Calculated properties

Crystal & Space group & Case & Theory & Remark & Result & expt. \\
\hline
CaHCl & P4/nmm & on the lattice of SrHCl & RPBE & without LO-TO splitting & maximum zone-center phonon frequency (no LO-TO splitting) 898 1/cm & - \\
In$_3$GaTe$_2$Se$_2$ & #5 & -1.6% uniaxial strain along [001] & HSE06 hybrid DFT & - & calculated VBM–CBM gap 0.69 eV & - \\
B2 YRh & #221 & -0.75% uniaxial strain along [001] & revPBE & - & cell volume per atom 20.6 Å^3/atom & unstrained YRh (Pm-3m): volume = 19.77 Å³/atom (diffraction) \\
Ba$_2$CaTi$_3$O$_9$ & #65 & - & DFT (PBEsol) & without LO-TO splitting & maximum zone-center phonon frequency (no LO-TO splitting) 773 1/cm & - \\
NbWSe$_2$Te$_2$ & #156 & - & rev-vdW-DF2 & - & cell volume per atom 23.6 Å^3/atom & - \\
Bi2TiAlO6 & R3 & - & DFT-LDA & doubtful: it includes the strain energy of another functional's geometry & formation enthalpy -2.26 eV/atom & - \\
CdSb & #61 & +1.5% biaxial strain in the (001) plane & MACE-MPA-0+D3(BJ) (machine-learned potential) & - & cell volume per atom 29.2 Å^3/atom & unstrained CdSb (Pbca): volume = 28.46 Å³/atom (diffraction) \\
YSc$_4$GaN$_6$ & #8 & - & AM05 & - & electron band mass 0.24 m_0 & - \\
elpasolite Cs$_2$AgSbCl$_6$ & - & - & BLYP & - & directional harmonic mean hole mass ⟨1/m$_h$*⟩⁻¹ 0.490 m_0 & - \\
NbSb$_2$ & #12 & +0.8% biaxial strain in the (010) plane & DFT (PBEsol) & - & strain energy per atom 1.887 meV atom⁻¹; mean biaxial stress (tension positive) 1.756 GPa & - \\
Y3TaO7 & Cmcm & - & PET-OMat-S (machine-learned potential) & - & cell volume per atom 13.4 Å^3/atom & Y3TaO7 (C2221): volume = 13.17 Å³/atom (diffraction) \\
Sb$_2$SSe$_2$ & #156 & at 3 GPa & PBE+D3(BJ) & - & cell volume per atom 24.4 Å^3/atom & - \\
TaSbS5 & I4mm & - & SevenNet-l3i5 (machine-learned potential) & - & frequency of the lowest Γ-point optical mode (negative values denote imaginary frequencies) -75.75 1/cm & - \\
InGa$_3$Al$_2$As$_6$ & #156 & -1% biaxial strain in the (11-20) plane & GFN1-xTB (tight binding) & - & cell volume per atom 23.2 Å^3/atom & - \\
GaAlNP & #156 & +1% uniaxial strain along [0001] & B3LYP & - & calculated VBM–CBM gap 0.00 eV & - \\
Pt & Fm-3m & - & TPSS & - & density of states N(E) averaged over approximately E$_F$ ± 0.2 eV 1.809 states/eV per atom; mean Fermi speed 4.232 10⁵ m/s; isotropic shear modulus μ (Hill approximation) 59.89 GPa; Young's modulus (Voigt–Reuss–Hill average) 167.4 GPa; c$_{11}$ 332.4 GPa; c$_{12}$ 242.5 GPa & shear modulus = 61 GPa (fcc), Young's modulus = 170 GPa (fcc), C11 = 347 GPa (cubic, single crystal, 298 K), C12 = 250.7 GPa (fcc, 298 K) \\